With PBE+D3(BJ), we obtain for ordered MoS1.5Se0.5 [R3m] (under biaxial strain of -2% in the (0001) plane) a volume of 17.2 Å³ per atom.

Calculations on Pb2AlNbO6 [P4/mmm] (uniaxial strain ∥ [110]: +2%) with PET-MAD-S 1.6 (machine-learned potential) yield a volume of 12.3 Å³ per atom.

With PET-MAD-S 1.6 (machine-learned potential), we obtain for GeSi3O8 [C2/m] (-1% biaxial strain in the (010) plane) a volume of 8.0 Å³ per atom.

Calculations on RbW2O6 [Fm-3m] (under biaxial strain of -1.5% in the (001) plane) with PBEsol yield a volume of 12.7 Å³ per atom.

With PET-OMat-S (machine-learned potential), we obtain for B11 TiAg [P4/nmm] a volume of 17.5 Å³ per atom. In experiments on TiAg (P4/mmm), the volume is 17.17 Å³/atom (diffraction).

Calculations on Mn [Fm-3m] with r2SCAN yield a volume of 10.4 Å³ per atom. In experiments on Mn (I-43m), the volume is 12.21 Å³/atom (298 K, diffraction).

Calculations on CoCu2Ti [P4mm] with EAM (force field) (remark: doubtful: it relaxed to a cell whose proportions differ from the given one's by over 8%) yield a volume of 13.2 Å³ per atom.

Calculations on YSc4InN6 [Cm] with r2SCAN yield a volume of 12.2 Å³ per atom.

With r2SCAN, we obtain for Ga6SbBi5 [Pmm2] (uniaxial strain ∥ [100]: +2.4%) a volume of 31.9 Å³ per atom.

With PW91, we obtain for Fe3Pt [Pm-3m] (remark: doubtful) a volume of 11.7 Å³ per atom.

Calculations on La2RuScO6 [P4/mmm] with PET-OMat-S (machine-learned potential) yield a volume of 13.0 Å³ per atom.

With rigid-ion Morse (force field), we obtain for SnGeO4 [Cmmm] (-0.75% biaxial strain in the (001) plane) a volume of 10.5 Å³ per atom.

Calculations on ordered Ta0.5Nb0.5C [P-6m2] with PET-OMat-S (machine-learned potential) yield a volume of 11.7 Å³ per atom.

Calculations on Li2NbBiO6 [R3] with PBEsol yield a volume of 11.8 Å³ per atom.

Calculations on SrZrO3 [Amm2] with PBEsol yield a volume of 14.3 Å³ per atom. Experimentally, SrZrO3 (Pnma) has a volume of 13.79 Å³/atom (diffraction).

With rigid-ion Morse (force field), we obtain for κ-Al2O3 a volume of 8.7 Å³ per atom. In the lab, Al2O3 (Pna21) shows a volume of 8.97 Å³/atom (diffraction).

With LDA, we obtain for SnPbGe2 [P-4m2] (+1.5% uniaxial strain along [100]) a volume of 28.5 Å³ per atom.

Calculations on Sr2RuO2S2 [Imm2] (under biaxial strain of +1% in the (001) plane) with PBEsol yield a volume of 18.0 Å³ per atom.

With PBE, we obtain for YNi2Ge2 [I4/mmm] a volume of 16.3 Å³ per atom.

Calculations on ordered TiSe0.5S0.5 [Imm2] with GFN1-xTB (tight binding) yield a volume of 16.7 Å³ per atom.

Calculations on FeCuGaAl [P4mm] (under 8 GPa pressure) with PBE yield a volume of 12.1 Å³ per atom.

Calculations on ScGeSbTe4 [Cmme] (under biaxial strain of -0.8% in the (001) plane) with LDA yield a volume of 28.8 Å³ per atom.

Calculations on PbCuTe2 [P4/mmm] with MACE-MPA-0 (machine-learned potential) yield a volume of 29.0 Å³ per atom.

Calculations on K3TaNb2O9 [P4mm] with PBEsol yield a volume of 12.8 Å³ per atom.